| compound | space group | system | theory | remark | result | experimental value |
|---|---|---|---|---|---|---|
| HfNbCGe | P$\bar{3}$m1 | biaxially strained by -2.4% in the (11$\bar{2}$0) plane | r²SCAN | - | lattice parameter along the a axis 3.229 angstrom; unit-cell edge length c 12.70 angstrom; crystallographic density D$_{x}$ 10.09 g/cc; avg. NN distance r$_{NN}$ 2.325 angstrom; smallest first-neighbour distance of germanium 2.702 angstrom; longest Ge–X distance (X = first-shell neighbor) 2.771 angstrom | - |
| Zr$_{3}$ReAl$_{3}$Si$_{2}$ | P$\bar{6}$2m | uniaxial strain ε = +3% along [0001] | r²SCAN | - | volume 17.5 Å³/atom | - |
| MgTi$_{3}$Ru$_{4}$ | R$\bar{3}$m | in the unit cell of MgTi$_{3}$Fe$_{4}$ | rMS-RPBEl | - | DOS within ~0.2 eV of E$_{F}$ 0.677 states/eV per atom | - |
| C$_{5}$H$_{4}$N$_{2}$O$_{2}$ | P2$_{1}$/m | - | r2SCAN+rVV10 | - | volume 9.4 Å³/atom | volume = 10.17 Å³/atom (293 K, diffraction) |
| ordered GaSb$_{0.25}$As$_{0.75}$ | P6$_{3}$mc | - | B3PW91 | - | calculated VBM–CBM gap 1.20 eV | GaSb0.25As0.75 (alloy, F-43m): band gap = 1.08 eV (film, 300 K, photoemission) |
| NbCo$_{2}$Ir | Fm$\bar{3}$m | - | RPA@PBEsol | doubtful: it includes the strain energy of another functional's geometry | formation energy per atom -0.03 eV atom⁻¹ | - |
| MnCo$_{4}$Al$_{2}$In | Pmmm | - | HSE06 | doubtful | volume 14.0 Å³/atom | - |
| Ge2Bi2S2Te3 | R3m | +0.8% biaxial strain in the (0001) plane | HSE06 | - | calculated VBM–CBM gap 0.82 eV | - |
| PdAl2 | Fm-3m | - | GGA-PBEsol | - | formation energy per atom -0.61 eV atom⁻¹ | - |
| Zn7S3Te4 | R3m | - | Stillinger-Weber (force field) | - | volume 24.7 Å³/atom | - |
| LiNbIrAl | P$\bar{4}$2m | - | SCAN | doubtful: it includes the strain energy of another functional's geometry | total-energy difference E − E(ordered F$\bar{4}$3m) 142.6 meV per atom | - |
| Ag$_{3}$AlS$_{4}$ | Pmm2 | - | PET-OMat-S (machine-learned potential) | - | total-energy difference E − E(ordered I$\bar{4}$2m) 9.191 meV per atom | - |
| Ni$_{2}$Ge | P4/nmm | biaxially strained by +1% in the (001) plane | r²SCAN | - | ε$_{zz}$ (z normal to the (001) plane) -0.821 % | - |
| pyrochlore Ca$_{2}$Ta$_{2}$O$_{7}$ | - | - | PET-MAD-S 1.6 (machine-learned potential) | - | volume 12.9 Å³/atom | volume = 12.67 Å³/atom (diffraction) |
| MnIr$_{4}$Ge$_{6}$ | I$\bar{4}$2m | - | r²SCAN | not the ground state | v$_{t}$ (polycrystal) 2.615 km/s; Debye temperature from elastic wave velocities 336.8 K | - |
| Rb$_{2}$LaSbTe$_{3}$S | Pm | - | r2SCANh | - | calculated VBM–CBM gap 2.02 eV | - |
| Mg2CdZnS4 | P3m1 | -1.2% biaxial strain in the (0001) plane | HSE06 | - | ε$_{zz}$ (z normal to the (0001) plane) 0.931 % | - |
| PdCo$_{7}$Ge$_{4}$ | P$\bar{3}$m1 | - | MACE-MPA-0 (machine-learned potential) | - | bulk modulus B$_{0}$ 172 GPa | - |
| Sr$_{2}$BiTaO$_{6}$ | Amm2 | - | rSCAN | doubtful | hole effective mass m$_{h}$* harmonically averaged over directions 1.737 mₑ | - |
| Sn | P63/mmc | - | GGA-PBEsol | - | DOS within ~0.2 eV of E$_{F}$ 0.050 states/eV per atom; shear modulus (VRH average) 22.40 GPa; Young's modulus E in the Hill approximation 57.11 GPa; C11 74.66 GPa; C12 29.59 GPa; C13 22.26 GPa | Sn (I41/amd): shear modulus = 20.8 GPa (polycrystal, rolled), Young's modulus = 49.9 GPa (cast) |
| γ-TeO$_{2}$ | - | shear strain of +6.75% between the [010] and [100] directions | HSE06 | doubtful: two programs disagree under PBEsol | hole effective mass m$_{h}$* harmonically averaged over directions 2.927 mₑ | - |
| MnFe$_{3}$ | Pmmn | - | mTASK | - | calculated VBM–CBM gap 0.00 eV | - |
| TiNb$_{2}$Ir$_{4}$Al | R$\bar{3}$m | - | GGA-PBEsol | - | formation energy per atom -0.56 eV atom⁻¹ | - |
| CdI2-type SiS$_{2}$ | - | 4 GPa | r²SCAN | - | calculated direct gap E$_{g}$,dir 2.345 eV | - |